Compound & Symmetry & System & Method & Average volume per atom [A^3/atom] & measured \\
\hline
K$_{2}$Ca$_{2}$Si$_{2}$O$_{7}$ & P$\bar{3}$1m & - & r2SCAN+rVV10 & 13.3 & - \\
Ca3Ge4 & P63/m & - & DFT (r2SCAN) & 23.7 & - \\
Y$_{2}$RhGa$_{3}$ & Cm & - & r2SCAN+rVV10 & 19.4 & - \\
Sc$_{7}$Cu$_{2}$Te$_{2}$ & Imm2 & - & r2SCAN+rVV10 & 21.9 & - \\
Ba9Ca17SnO27 & P3m1 & no spin & r2SCAN0 & 16.0 & - \\
BaCaV$_{2}$O$_{7}$ & P2$_{1}$/c & - & r2SCAN+U & 16.2 & - \\
SrRhBi$_{2}$ & Immm & - & r2SCAN+rVV10 & 27.1 & - \\
orpiment (diarsenic trisulfide) & - & - & r2SCAN+rVV10 & 23.6 & volume = 23.38 Å³/atom (diffraction) \\